Task: estimate the HSE06 result for CuCaO2 [Cmmm].
Answer: largest atomic magnetic moment 0.66 Bohr magnetons, spontaneous magnetization 0.00 T and lowest energy among non-FM spin configurations, referenced to FM -89 meV per magnetic atom
When CuCaO2 (P4/mmm) is measured, the ordered moment is 0.51 μB (for Cu).

Task: estimate the r2SCAN+rVV10 result for Sc2Ni2Te5 [Cm].
Answer: largest atomic magnetic moment 0.96 Bohr magnetons, spontaneous magnetization 0.00 T and magnitude of the spin polarisation P at the Fermi energy 17 %

Q: What does r2SCAN give for ScCo2Sr2N3 [P2/m]?
A: The largest atomic magnetic moment is 1.43 Bohr magnetons, the spontaneous magnetization is 0.00 T and the magnitude of the spin polarisation P at the Fermi energy is 0.00 %.

Q: What does r2SCAN+U give for YCoB2O6 [C2/c]?
A: The largest atomic magnetic moment is 3.00 Bohr magnetons, the spontaneous magnetization is 0.00 T and the lowest energy among non-FM spin configurations, referenced to FM is -22 meV per magnetic atom.

Q: What does HSE06 give for MnLiP [P4/nmm]?
A: The largest atomic magnetic moment is 4.17 Bohr magnetons and the spontaneous magnetization is 0.00 T.

Q: What does HSE06 give for Cr2SiO6 [P42/mnm]?
A: The largest atomic magnetic moment is 1.71 Bohr magnetons, the spontaneous magnetization is 0.00 T and the lowest energy among non-FM spin configurations, referenced to FM is -19 meV per magnetic atom.

Q: What does r2SCAN+rVV10 give for CPN3 [P3] (remark: the magnetic order is undecided)?
A: The largest atomic magnetic moment is 0.12 Bohr magnetons, the spontaneous magnetization is 0.02 T and the magnitude of the spin polarisation P at the Fermi energy is 7 %.

Task: estimate the r2SCAN+U result for Ni2Ba3O5 [Cmce].
Answer: largest atomic magnetic moment 1.46 Bohr magnetons, spontaneous magnetization 0.00 T and lowest energy among non-FM spin configurations, referenced to FM -161 meV per magnetic atom

Q: What does r2SCAN give for NiSc2Ca [P4/nmm] (remark: the magnetic order is undecided)?
A: The largest atomic magnetic moment is 0.54 Bohr magnetons, the spontaneous magnetization is 0.13 T, the magnitude of the spin polarisation P at the Fermi energy is 1 % and the lowest energy among non-FM spin configurations, referenced to FM is 2 meV per magnetic atom.

Task: estimate the r2SCAN+U result for Fe2Sr3O5 [Cmmm].
Answer: largest atomic magnetic moment 3.37 Bohr magnetons, spontaneous magnetization 0.00 T and lowest energy among non-FM spin configurations, referenced to FM -102 meV per magnetic atom
When Fe2Sr3O5 (Immm) is measured, the ordered moment is 2.76 μB (for Fe, 1.4 K, neutron powder diffraction).

Q: What does r2SCAN+U+rVV10 give for Cu3Re2O10 [P-1]?
A: The largest atomic magnetic moment is 0.67 Bohr magnetons, the spontaneous magnetization is 0.06 T and the lowest energy among non-FM spin configurations, referenced to FM is -23 meV per magnetic atom.

Q: What does r2SCAN+rVV10 give for NiAs2S4 [Pbam]?
A: The largest atomic magnetic moment is 1.33 Bohr magnetons, the spontaneous magnetization is 0.00 T and the lowest energy among non-FM spin configurations, referenced to FM is -59 meV per magnetic atom.

Q: What does r2SCAN+rVV10 give for MnGeS3 [P21/m] (remark: the magnetic order is undecided)?
A: The largest atomic magnetic moment is 3.65 Bohr magnetons, the spontaneous magnetization is 0.40 T, the magnitude of the spin polarisation P at the Fermi energy is 63 % and the lowest energy among non-FM spin configurations, referenced to FM is 0.0 meV per magnetic atom.

Task: estimate the r2SCAN+U result for ZrNi2ZnO5 [C2] (remark: the magnetic order is undecided).
Answer: largest atomic magnetic moment 1.68 Bohr magnetons, spontaneous magnetization 0.00 T and lowest energy among non-FM spin configurations, referenced to FM -30.9 meV per magnetic atom

Task: estimate the HSE06 result for VMn2O5 [C2/c].
Answer: largest atomic magnetic moment 4.16 Bohr magnetons, spontaneous magnetization 0.12 T and lowest energy among non-FM spin configurations, referenced to FM -35 meV per magnetic atom

Task: estimate the r2SCAN+U result for TiTbLa2O6 [P21/m] (remark: 4f moments left out).
Answer: largest atomic magnetic moment 0.67 Bohr magnetons, spontaneous magnetization 0.00 T and lowest energy among non-FM spin configurations, referenced to FM -9 meV per magnetic atom